Computed values

compound; symmetry; system; theory; remark; result; observed
NiCuAl2; P4/mmm; -4.5% biaxial strain in the (110) plane; DFT-LDA; -; "DOS near E_F (about ±0.2 eV) 0.230 states/eV per atom; average electron speed at the Fermi level 9.094 10⁵ m/s; strain energy E_s 56.56 meV atom⁻¹; ⟨σ_∥⟩ (tension positive) -18.63 GPa"; -
PtPdMn2; P4mm; -; DFT (PBE); not the ground state; "DOS near E_F (about ±0.2 eV) 1.166 states/eV per atom; average electron speed at the Fermi level 2.478 10⁵ m/s; spin polarisation of the electronic states near the Fermi level 40.77 %; largest on-site spin moment 3.060 μ_B; Drude plasma energy ħω_p averaged over directions 4.586 eV; in-plane Drude plasma frequency 4.711 eV"; PtPdMn2 (L1_0 (CuAu-I type), Pt/Pd disordered, P4/mmm): ordered moment 4.093 μB (for Mn, 296 K, neutron powder diffraction)